DFT results

Compound; Space group; Theory; Result; measured
Hf(SO4)2; Pnma; Boltzmann equation in the hybrid HSE06; "coherence fraction κC/κL at room temperature (HSE06, BTE) 41.17 %; ratio of κL along the most conductive direction to that along the least conductive at room temperature (Boltzmann transport, HSE06) 1.39; lowest directional lattice thermal conductivity at room temperature from the Boltzmann transport equation with HSE06 1.13 W/m-K; mean relative phonon linewidth at room temperature (BTE, HSE06) 7.36 %; directionally averaged HSE06 κL at room temperature 1.3 W/m-K"; -
PbSn(BO3)2; No. 148; Boltzmann equation in the hybrid HSE06; "coherence fraction κC/κL at room temperature (HSE06, BTE) 5.90 %; ratio of κL along the most conductive direction to that along the least conductive at room temperature (Boltzmann transport, HSE06) 1.76; smallest eigenvalue of the HSE06 κl tensor at room temperature 2.78 W/m-K; mean relative phonon linewidth at room temperature (BTE, HSE06) 1.93 %; average lattice thermal conductivity at room temperature from the Boltzmann transport equation (HSE06) 4.18 W/m-K"; -
Zn2InSbO6; R3; Boltzmann equation in the hybrid HSE06; "coherence fraction κC/κL at room temperature (HSE06, BTE) 8.00 %; ratio of κL along the most conductive direction to that along the least conductive at room temperature (Boltzmann transport, HSE06) 1.05; smallest eigenvalue of the HSE06 κl tensor at room temperature 4.85 W/m-K; mean relative phonon linewidth at room temperature (BTE, HSE06) 2.70 %; average lattice thermal conductivity at room temperature from the Boltzmann transport equation (HSE06) 5.01 W/m-K"; -
ordered Mg0.25Zn0.75O; No. 156; Boltzmann equation in the hybrid HSE06; "coherence fraction κC/κL at room temperature (HSE06, BTE) 0.44 %; ratio of κL along the most conductive direction to that along the least conductive at room temperature (Boltzmann transport, HSE06) 1.49; lowest directional lattice thermal conductivity at room temperature from the Boltzmann transport equation with HSE06 29.90 W/m-K; mean relative phonon linewidth at room temperature (BTE, HSE06) 0.84 %; directionally averaged HSE06 κL at room temperature 39.7 W/m-K"; -
InNb3O9; No. 4; Boltzmann equation in the hybrid HSE06; "coherence fraction κC/κL at room temperature (HSE06, BTE) 51.03 %; lattice thermal conductivity anisotropy κ_max/κ_min at room temperature (HSE06) 1.35; smallest eigenvalue of the HSE06 κl tensor at room temperature 1.32 W/m-K; mean fractional phonon linewidth ⟨Γ/ω⟩ at room temperature from HSE06 5.2 %; average lattice thermal conductivity at room temperature from the Boltzmann transport equation (HSE06) 1.62 W/m-K"; -
BiBO3; P21/c; Boltzmann equation in the hybrid HSE06; "coherence fraction κC/κL at room temperature (HSE06, BTE) 17.69 %; ratio of κL along the most conductive direction to that along the least conductive at room temperature (Boltzmann transport, HSE06) 1.39; lowest directional lattice thermal conductivity at room temperature from the Boltzmann transport equation with HSE06 1.69 W/m-K; mean fractional phonon linewidth ⟨Γ/ω⟩ at room temperature from HSE06 3.3 %; directionally averaged HSE06 κL at room temperature 1.99 W/m-K"; -
orthorhombic LaBO3; -; Boltzmann equation in the hybrid HSE06; "coherence fraction κC/κL at room temperature (HSE06, BTE) 10.68 %; ratio of κL along the most conductive direction to that along the least conductive at room temperature (Boltzmann transport, HSE06) 1.03; lowest directional lattice thermal conductivity at room temperature from the Boltzmann transport equation with HSE06 3.14 W/m-K; mean relative phonon linewidth at room temperature (BTE, HSE06) 3.01 %; directionally averaged HSE06 κL at room temperature 3.17 W/m-K"; -
KGdCuO3; No. 12; Boltzmann equation in the hybrid HSE06; "coherence fraction κC/κL at room temperature (HSE06, BTE) 6.62 %; mean fractional phonon linewidth ⟨Γ/ω⟩ at room temperature from HSE06 2.4 %"; -
beta′-MoO3; No. 14; Boltzmann equation in the hybrid HSE06; "coherence fraction κC/κL at room temperature (HSE06, BTE) 21.96 %; ratio of κL along the most conductive direction to that along the least conductive at room temperature (Boltzmann transport, HSE06) 2.44; lowest directional lattice thermal conductivity at room temperature from the Boltzmann transport equation with HSE06 3.07 W/m-K; mean relative phonon linewidth at room temperature (BTE, HSE06) 3.56 %; directionally averaged HSE06 κL at room temperature 4.8 W/m-K"; -
LaCrSbO6; No. 9; Boltzmann equation in the hybrid HSE06; "coherence fraction κC/κL at room temperature (HSE06, BTE) 8.84 %; mean fractional phonon linewidth ⟨Γ/ω⟩ at room temperature from HSE06 2.0 %"; -
Sr2ScSbO6; P21/c; Boltzmann equation in the hybrid HSE06; "coherence fraction κC/κL at room temperature (HSE06, BTE) 14.00 %; ratio of κL along the most conductive direction to that along the least conductive at room temperature (Boltzmann transport, HSE06) 1.09; lowest directional lattice thermal conductivity at room temperature from the Boltzmann transport equation with HSE06 3.51 W/m-K; mean relative phonon linewidth at room temperature (BTE, HSE06) 2.50 %; directionally averaged HSE06 κL at room temperature 3.63 W/m-K"; -
Sc2O3; R-3c; Boltzmann equation in the hybrid HSE06; "coherence fraction κC/κL at room temperature (HSE06, BTE) 3.17 %; ratio of κL along the most conductive direction to that along the least conductive at room temperature (Boltzmann transport, HSE06) 1.01; smallest eigenvalue of the HSE06 κl tensor at room temperature 15.5 W/m-K; mean relative phonon linewidth at room temperature (BTE, HSE06) 1.40 %; average lattice thermal conductivity at room temperature from the Boltzmann transport equation (HSE06) 15.55 W/m-K"; Sc2O3 (Ia-3): thermal conductivity = 17 W/(m K) (polycrystal, 300 K)